HSE06 run on InGaZnO4 in R3m, Ca substituting for Zn, 1 in 4 finished: calculated largest spacing between adjacent energy levels near the Fermi level = 3.258 eV, calculated E_LUMO − E_HOMO = 3.258 eV; vs experimental value: undoped InGaZnO4 (R-3m): band gap = 3.27 eV (powder, optical gap)
LDA run on CdMgS3Zn in No. 44 finished: effective mass of electrons = 0.17 m_0
r2SCAN run on Mg2Cd2Se3Te in C2, Cl substituting for Se (site 2 of 2), 1 in 12 finished: unit-cell edge length a = 13.74 angstrom, unit-cell edge length b = 6.174 angstrom, length of lattice vector c = 6.208 angstrom, mean dopant–neighbour distance over the 4 closest atoms = 2.769 angstrom, change in average atomic volume = 1.195 %
PBEsol run on La2Ir4CuP3 in P-4m2, Ca substituting for La, 1 in 6 finished: energy of substitution = 0.82 eV
HSE06 run on Ti3C in Immm, (010) surface, 12.5 Å film (remark: doubtful: it includes the strain energy of another functional's geometry) finished: γ_surf = 1.93 J/m^2
LDA run on Ga2In3Te5 (110) in No. 139, slab thickness = 9.1 Å finished: work function φ = 4.98 eV
PET-OMAD-S (machine-learned potential) run on CGe3Si5Sn in No. 8 finished: mean atomic volume = 19.6 Å³/atom
PBEsol run on Au2BaMg2 in No. 139, V(Mg)^{0} defect, periodic cell with 25 atoms finished: DOS near EF (about ±0.4 eV) = 0.492 states/eV per atom
rigid-ion Morse (force field) run on GeMg2O4 (010) in No. 55, slab thickness = 9.0 Å finished: γ_surf = 1.58 J/m^2
HSE06 run on Al3N7Sc4 in No. 8, V(N)^{0} defect (site 5 of 7), pure-element reservoirs, 42-atom supercell (remark: doubtful: it includes the strain energy of another functional's geometry) finished: formation energy E_f = 4.15 eV
HSE06 run on LiCaGaN2 in P21/c finished: unit-cell edge length a = 5.767 angstrom, unit-cell edge length b = 6.909 angstrom, length of lattice vector c = 5.871 angstrom, crystallographic density Dx = 4.110 g/cm3, mean distance to the closest neighbouring atom = 2.081 angstrom, conventional-cell β = 90.05 deg; vs experimental value: a = 5.79, b = 6.969, c = 5.895 Å (on the paper's own axes); LiCaGaN2 (monoclinic): density = 4.042 g/cm³ (173 K, calculated from X-ray cell)
BEEF-vdW run on KTcO3 in P21/m, (001) surface, 19.6 Å film finished: calculated minimum direct band gap = 0.943 eV
r2SCAN+SOC run on Ag2In3La3Rh (10-10) in No. 189, slab thickness = 13.0 Å finished: DOS near EF (about ±0.2 eV) = 0.818 states/eV per atom
TASK run on Al2O3 in No. 8 finished: calculated largest spacing between adjacent energy levels near the Fermi level = 7.005 eV, calculated E_LUMO − E_HOMO = 7.005 eV; vs experimental value: Al2O3 (phase not stated): band gap = 8.8 eV (approximate)
r2SCAN run on PbSn2Te3 in No. 71 finished: mean atomic volume = 33.2 Å³/atom
HSEsol run on GeHf4Sn in No. 124 finished: DOS near EF (about ±0.4 eV) = 0.330 states/eV per atom
r2SCAN run on HfTi2MoC2N2 in C2 finished: mean atomic volume = 10.5 Å³/atom
HSE06 run on As3CdSbSn2Zn in No. 1 finished: calculated band gap Eg = 0.32 eV
PBEsol run on NiO4Ta (110) in No. 109, slab thickness = 9.3 Å finished: net spin moment = 0.17 μB/atom
PET-MAD-S 1.6 (machine-learned potential) run on MgScY in No. 129 finished: modulus of rigidity (Hill average) = 16.44 GPa, Young's modulus (Voigt–Reuss–Hill average) = 43.61 GPa, c11 = 68.48 GPa, c12 = 18.18 GPa, c13 = 39.81 GPa, c33 = 44.67 GPa
B3LYP run on Cl6CrNaRb2 in No. 225, Ti(Cr) defect, 1 in every 4 substituted finished: calculated largest spacing between adjacent energy levels near the Fermi level = 2.014 eV, net spin magnetization integrated over the cell = 10 μB, maximum site-projected spin moment = 2.714 μB
LDA run on Ag2Ga2S3Te in No. 5, Ge(Ga) defect, 1 in every 8 substituted (remark: doubtful: it includes the strain energy of another functional's geometry) finished: energy of substitution = 1.64 eV
N12 run on CaAg2In5 in Immm finished: DOS near EF (about ±0.4 eV) = 0.338 states/eV per atom
r2SCAN run on HoAu2 in I4/mmm finished: mean atomic volume = 20.9 Å³/atom; vs experimental value: volume = 20.15 Å³/atom (diffraction)
r2SCAN run on AsCuGeS (11-20) in No. 160, slab thickness = 9.6 Å finished: electron affinity (EA) = 4.74 eV
r2SCAN run on N4TaZr4 in No. 87, Ta(Zr)^{0} defect, pure-element reservoirs, 36-atom supercell finished: formation energy E_f = 1.48 eV
GW (G0W0@r2SCAN) run on AlGa5In2S4Te4 in No. 8 finished: calculated band gap Eg = 0.78 eV
SOGGA run on AlCoFe2 in No. 216 finished: DOS near EF (about ±0.4 eV) = 0.829 states/eV per atom, maximum site-projected spin moment = 2.481 μB
optB88-vdW run on NbTe4Zr in No. 164, H(i)^{0} defect, pure-element reservoirs, 24-atom supercell (remark: doubtful: it includes the strain energy of another functional's geometry) finished: formation energy E_f = 0.37 eV
PBEsol run on CdHgMg2SeTe3 in No. 6 finished: effective mass of electrons = 0.11 m_0
SevenNet-0 (machine-learned potential) run on As4La2Ni3Ru in No. 21, Ga(As) defect (site 2 of 3), 1 in every 12 substituted finished: energy of substitution = 0.35 eV
optB88-vdW run on Ge2Hf, thin film exposing the (100) face, t ≈ 8 Å, outermost Ge atoms replaced with Sn finished: work function φ = 4.59 eV